First-principles data

ferroelectric lithium niobate was studied in r²SCAN, where its calculated Eg equals 4.01 eV. Experimentally, LiNbO3 (R3c) has an optical gap of 3.78 eV.
Within r2SCAN+D3(BJ)-ATM, Sb4S3Te3 (Cm) is found to have a calculated Eg of 0.59 eV.
Within HSE06@PBE, Bi2Sb2STe5 (Pm) is found to have a calculated Eg of 0.53 eV.
Within r²SCAN, MgZn3S2Se2 (P3m1) is found to have a calculated Eg of 1.99 eV.
The (110) surface of zinc-blende SnC (F-43m) (7.1 Å film, hydrogen-capped) was studied in PBEsol, where its calculated Eg equals 2.09 eV.
BiCdS2Br (010) (C2/m) (6.0 Å thick) was studied in PBEsol, where its calculated Eg equals 0.96 eV.
half-Heusler NiHfSi (110) (8.1 Å thick) was studied in PBEsol (remark: doubtful: the gap is so narrow that the bands may be crossed or inverted), where its calculated Eg equals 0.10 eV.
L1₂-ordered Pt3Ag (111) (6.8 Å thick) was studied in r2SCAN+rVV10, where its calculated Eg equals 0.00 eV.
Within HSE06@PBE, Al4P3As (Cm) is found to have a calculated Eg of 2.16 eV.
A (10-10) slab of MoN (molybdenum mononitride) (P63/mmc) (12.4 Å thick) was studied in r2SCAN+rVV10, where its calculated Eg equals 0.00 eV. Experimentally, bulk MoN (P63mc) has a band gap of 0 eV (a metal, no gap).
Al3Cu (C2/m) was studied in r²SCAN, where its calculated Eg equals 0.00 eV.
beta-gallium oxide (001) (C2/m) (16.9 Å thick) was studied in r²SCAN, where its calculated Eg equals 1.75 eV. When bulk Ga2O3 (β, C2/m) is measured, the optical gap is 4.7 eV (single crystal, (001) face, UV transmission).
Within MS2, wurtzite gallium phosphide (11-20) (7.7 Å thick) is found to have a calculated Eg of 2.01 eV. As measured, GaP (P63mc) has a band gap of 2.19 eV (nanostructure, film, 10 K, photoluminescence excitation).
The (010) surface of orthorhombic ZnSiN2 (Pna21) (9.5 Å film) was studied in HSE06@PBE, where its calculated Eg equals 3.82 eV.
GaScY2N4 (11-20) (R3m) (8.2 Å thick) was studied in PBE, where its calculated Eg equals 0.67 eV.
Within PBE, Ti2Ni (111) (Fm-3m) (16.7 Å thick) is found to have a calculated Eg of 0.00 eV.